GGA-PBEsol gives Na2S3 (Cmc2_1) a heat of formation of -0.70 eV per atom. In experiments on Na2S3 (phase not stated), the formation enthalpy is -103.4 kcal/mol (298 K).
GGA-PBEsol predicts that a neutral Ta vacancy in ZrTa2C3 (P-3m1) (24-atom cell) has an average outward displacement of the defect's nearest neighbors of 0.057 Å and a largest displacement of a host atom of 0.067 Å.
r²SCAN predicts that an Ag_Cu^× center in CuAgBr2 (P-4m2) (relative to the pure elements, supercell of 32 atoms) has a ΔEf of -0.18 eV.
LDA gives a C_N center (next to 1 Ti and 5 Zr) in ordered Zr0.4Ti0.6N (I4/mmm) (with 10% carbon) a mean density of states in a window of roughly ±0.4 eV centred on EF of 0.405 states/eV per atom.
GGA-PBE predicts that the (100) facet of TiSi (Cmmm) (thickness t = 5.5 Å) has a surface energy γ of 1.63 J/m^2.
GGA-PBEsol predicts that a neutral Li interstitial in Si2GeSn (P-4m2) (32-atom cell, from the pure elements) has a ΔEf of 0.03 eV.
r²SCAN gives an In_Al^× center in In2AlP2Sb (Imm2) (relative to the pure elements, supercell of 30 atoms) a ΔEf of 0.34 eV.
HSE06@PBE gives a free-standing 2D crystal of ordered GaTe0.5Se0.5 (remark: doubtful) an ionization potential of 5.95 eV.
r²SCAN gives CaMg4Y (P-6m2) (remark: doubtful: it includes the strain energy of another functional's geometry) a heat of formation of -0.12 eV per atom.
HSE03 predicts that a free-standing 2D crystal of O1-NiO2 (P-3m1) (3-layer) has an E_vac − E_CBM of 7.06 eV.
RPBE gives the (110) facet of Fe4Ni3 (C2/m) (thickness t = 7.9 Å) a total magnetic moment per atom of 1.84 μB per atom.
MACE-MPA-0 (machine-learned potential) predicts that K (Im-3m) has an average volume per atom of 74.8 Å³ per atom. Experiment gives K (Im-3m) a volume of 75.62 Å³/atom (diffraction).
GGA-PBEsol predicts that MoReS2Te2 (Imm2) has a mean density of states in a window of roughly ±0.4 eV centred on EF of 0.399 states/eV per atom.
GGA-PBEsol predicts that a free-standing 2D crystal of ordered Sn0.5Ge0.5Se0.25S1.75 has a conduction-band effective mass of 0.39 m_0.
r²SCAN gives Au3CuSn4 (C2/m) a calculated band-gap energy of 0.00 eV.
LDA gives the (001) surface of rock-salt HfC (Fm-3m) (11.6 Å film) (remark: doubtful: it includes the strain energy of another functional's geometry) a surface energy γ of 2.23 J/m^2. When HfC (phase not stated) is measured, the mean surface energy is 1.825 J/m² (1773 K, multiphase equilibrium).
GGA-PBE predicts that the (110) facet of CsCl-type LiAg (thickness t = 11.2 Å) has a surface energy γ of 0.60 J/m^2.
r²SCAN predicts that an In_Sc^× center (site 2 of 3) in Sc5InN6 (P2/m) (calculated in a cell of 24 atoms) has an average outward displacement of the defect's nearest neighbors of 0.051 Å and a largest displacement of a host atom of 0.060 Å.
GGA-PBE gives Se substituting for Cl in LiCl (Immm) (under +1.5% of biaxial strain in the (110) plane, 1 in 27) a net magnetic moment of the simulation cell (spin only) of 1 μB and a maximum local spin moment of 0.840 μB.
r²SCAN+D3(BJ) gives a sheet of MgZnAsCl (P3m1) (3 layers) (remark: doubtful) a workfunction of 2.31 eV.
PW91 predicts that the (110) facet of body-centered cubic Au (thickness t = 7.0 Å) has a surface energy γ of 1.11 J/m^2. In the lab, Au (fcc, Fm-3m) shows a mean surface energy of 1.4 J/m² (solid surface tension).
GGA-PBE gives the (11-20) facet of ordered CdS0.5Te0.5 (R3m) (thickness t = 4.4 Å) an E_vac − E_CBM of 3.66 eV.
GGA-PBE predicts that the (11-20) facet of δ-WN (P-6m2) (thickness t = 10.0 Å) has a mean density of states in a window of roughly ±0.2 eV centred on EF of 0.454 states/eV per atom.
GGA-PBE predicts that a N_O center (site 7 of 8) in ordered ZrMo0.5W0.5O5 (Cm) (with 10% nitrogen) has a net magnetic moment of the simulation cell (spin only) of 1 μB and a maximum local spin moment of 0.675 μB.